In the lab, PbVO3 (P4mm) shows a = 3.8, c = 4.67 Å (293 K, diffraction). DFT-PBEsol gives PbVO3 (P4mm) (no spin) a unit cell dimension a of 3.848 Å, a unit cell dimension c of 3.842 Å, a mass per unit volume of 8.936 g cm⁻³ and an average nearest-neighbour interatomic distance of 2.077 Å.